First-principles data

Compound; Space group; Case; Theory; Remark; Result; measured
ZrTe2S; P21/m; -; HSE06+D3(BJ); -; atomic volume 23.8 Å3/atom; -
CuRh3; I4/mmm; -; optB88-vdW; -; atomic volume 13.6 Å3/atom; -
Ca2Ni3P4; P-4m2; -; DFT-LDA; -; atomic volume 14.6 Å3/atom; -
BaPd2Au; R-3m; -; GGA-PBEsol; without LO-TO splitting; maximum zone-center phonon frequency (no LO-TO splitting) 179 cm-1; -
MgCd2Zn3O6; P3m1; -; GGA-PBEsol; -; calculated VBM–CBM gap 0.00 eV; -
scheelite-type ScVO4; I41/a; +1.5% biaxial strain in the (001) plane; evGW0@r2SCAN; -; calculated smallest valence-to-conduction band gap at the same k-point 4.527 eV; unstrained ScVO4 (I41/amd): optical gap 3.49 eV (77 K, lowest band of the luminescence excitation spectrum)
AlSiP; R3m; -; GGA-PBEsol; -; Debye temperature from elastic constants 555.2 K; -
SrCaPt3Zn; R3m; -; GGA-PBEsol; -; lowest q = 0 optical phonon frequency ν_opt (minus sign if imaginary) 75.57 cm-1; -